Computed values

Q: What does GGA-PBEsol give for wurtzite AlSb in P6_3mc, #186 (biaxial ε∥ = +1%, (10-10) plane)?
A: The atomic volume is 29.5 Å³ per atom.
Experimentally, unstrained AlSb (F-43m) has a volume of 28.86 Å³/atom (diffraction).

Task: estimate the PBE+U result for Li2Ni2SeO6 in C2/m, #12.
Answer: enthalpy of formation -1.56 eV per atom

Task: estimate the PBE+D3(BJ) result for PbSiSb2 in R3m, #160.
Answer: enthalpy of formation 0.30 eV per atom

Q: What does r²SCAN give for the cadmium zinc telluride CdZnTe2 in P-4m2, #115 (biaxial ε∥ = +1.2%, (110) plane)?
A: The lowest q = 0 optical phonon frequency ν_opt (minus sign if imaginary) is 45.00 cm-1.

Q: What does PET-MAD-S 1.6 (machine-learned potential) give for InAlNSb in Cm?
A: The G_Hill is 24.70 GPa, the VRH-averaged elastic modulus E is 64.34 GPa, the Voigt-Reuss-Hill Poisson ratio ν_VRH is 0.302, the polycrystalline P-wave velocity is 3.900 km s⁻¹, the vt (polycrystal) is 2.076 km s⁻¹ and the Debye temperature derived from elastic moduli is 254.0 K.

Q: What does MACE-MPA-0 (machine-learned potential) give for the vanadium aluminum oxide VAlO3 in R32, #155?
A: The atomic volume is 9.6 Å³ per atom.

Task: estimate the HSE03 result for an atomically thin sheet of Sn2Ge2SeTe3 (both in-plane lattice constants changed by -0.8%) (remark: doubtful: the step to a band edge, which was taken from another method's bands, may not hold here).
Answer: ionisation energy 3.92 eV

Task: estimate the PBE+U result for CrFeP2O8 in P2_1/m, #11.
Answer: net magnetic moment μ 0.17 μ_B/atom

Q: What does HSE give for an atomically thin sheet of HgGeS2?
A: The calculated Eg (direct) is 0.877 eV.

Task: estimate the GGA-PBE result for L10 PtZn (biaxial ε∥ = +1%, (001) plane).
Answer: a-axis lattice constant 2.907 Å, c 3.463 Å, density ρ 14.78 g/cm3, mean nearest-neighbour (NN) spacing 2.688 Å, smallest first-neighbour distance of platinum 2.688 Å and maximum distance from Pt to its first-shell neighbors 2.907 Å
As measured, unstrained PtZn (P4/mmm) has a = 2.864, c = 3.51 Å (diffraction).

Q: What does r²SCAN give for the strontium zirconium ruthenium oxide Sr2ZrRuO6 in P4/mmm, #123 (remark: doubtful: it includes the strain energy of another functional's geometry)?
A: The enthalpy of formation is -2.81 eV per atom.

Task: estimate the PET-OMAD-S (machine-learned potential) result for SnSe in Pm-3m.
Answer: ΔE relative to the B1 phase 211.2 meV per atom

Task: estimate the PET-OMat-S (machine-learned potential) result for PbSi5C3Ge3 in Pm, #6.
Answer: atomic volume 16.6 Å³ per atom

Task: estimate the MACE-MPA-0 (machine-learned potential) result for Ba3RhNbO7 in I4mm (-1.2% biaxial strain in the (100) plane).
Answer: strain energy 3.072 meV per atom and ⟨σ∥⟩ (tension positive) -2.694 GPa

Q: What does LDA give for the silver lithium sulfide AgLiS in Cmcm, #63 (biaxial ε∥ = -1%, (010) plane)?
A: The calculated Eg is 1.30 eV.

Task: estimate the LDA result for the indium gallium sulfide InGaS2 in P-6m2, #187.
Answer: CBM effective mass 0.15 m_e

Q: What does r²SCAN give for intermetallic Ni2AgSn in Fm-3m, #225?
A: The density of states at the Fermi level is 0.528 states/eV per atom and the average electron speed at the Fermi level is 6.665 10⁵ m/s.

Task: estimate the GGA-PBE result for cubic Mg2Sn (at 1 GPa) (remark: without LO-TO splitting).
Answer: highest phonon wavenumber at q = 0 (without LO–TO splitting) 215 cm-1
In experiments on Mg2Sn (antifluorite, Fm-3m) at ambient pressure, the highest zone-centre phonon is 221 cm⁻¹ (ceramic, 300 K, Raman spectroscopy).

Task: estimate the RPBE result for the lithium bismuth niobium oxide Li2BiNbO6 in R3, #146.
Answer: CBM effective mass 0.78 m_e

Task: estimate the GGA-PBEsol result for A15 Zr3Sn in Pm-3n.
Answer: a-axis lattice constant 5.570 Å, density ρ 7.543 g/cm3 and mean nearest-neighbour (NN) spacing 2.867 Å
In experiments on it, a = 5.65 Å (A15, rapidly quenched).

Q: What does GGA-PBEsol give for the lithium tantalum oxide Li2TaO2 in P-3m1, #164 (+3% [010]/[100] shear strain)?
A: The mean nearest-neighbour (NN) spacing is 1.898 Å, the smallest first-neighbour distance of tantalum is 2.289 Å and the maximum distance from Ta to its first-shell neighbors is 2.318 Å.

Task: estimate the GGA-PBE result for a sheet of Pt3TeSSe4 (+0.8% uniaxial strain along a shortest lattice vector).
Answer: calculated Eg 1.14 eV

Q: What does GGA-PBEsol give for KRbFBr in Pmmm, #47 (at 3 GPa)?
A: The maximum distance from K to its first-shell neighbors is 3.670 Å and the (V − V0)/V0 is -10.66 %.

Task: estimate the GW (G0W0 from PBE) result for AuBiNF in P3m1, #156.
Answer: calculated Eg 0.98 eV

Q: What does GGA-PBE give for KScSTe in R3m, #160 (uniaxial strain ∥ [11-20]: +0.75%)?
A: The a-axis lattice constant is 4.056 Å, the c is 23.40 Å, the density ρ is 3.624 g/cm3, the mean nearest-neighbour (NN) spacing is 2.867 Å, the smallest first-neighbour distance of sulfur is 2.664 Å and the maximum distance from S to its first-shell neighbors is 2.679 Å.

Task: estimate the GGA-PBEsol result for the indium gallium nitride In2GaN3 in Pm, #6 (uniaxial strain ∥ [010]: +1.2%).
Answer: strain energy 1.030 meV per atom and longitudinal stress in uniaxial tension (+) or compression (−) 2.003 GPa

Task: estimate the PET-OMat-S (machine-learned potential) result for the tantalum tungsten nitride TaW2N3 in P-6m2, #187.
Answer: lowest q = 0 optical phonon frequency ν_opt (minus sign if imaginary) 77.19 cm-1

Task: estimate the PET-OMAD-S (machine-learned potential) result for MgCdSSe in P3m1.
Answer: atomic volume 25.3 Å³ per atom

Task: estimate the GGA-PBEsol result for an atomically thin sheet of CrPSe4 (both in-plane lattice constants changed by +3%).
Answer: maximum local spin moment 2.835 μB, strain energy 12.38 meV per atom and avg. in-plane σ2D (tension > 0) 1.752 N/m

Q: What does PBE+U give for Na2NiSbF7 in Imma, #74?
A: The atomic volume is 14.5 Å³ per atom.

Q: What does GGA-PBE give for intermetallic LuNi3Ga2 in P-62m, #189?
A: The net magnetic moment μ is 0.00 μ_B/atom.

Task: estimate the SevenNet-l3i5 (machine-learned potential) result for YIn2AlO6 in R3 (on the lattice of ScIn2AlO6) (remark: without LO-TO splitting).
Answer: highest phonon wavenumber at q = 0 (without LO–TO splitting) 679 cm-1